crystal	space group	functional	V/N [Å³/atom]	measured
hexagonal RbZnBr₃ (rubidium zinc bromide)	P6₃/mmc, no. 194	PBE	32.2	-
triclinic LaB₂O₄Cl	P1̄, no. 2	r2SCAN	13.5	volume = 13.53 Å³/atom (diffraction)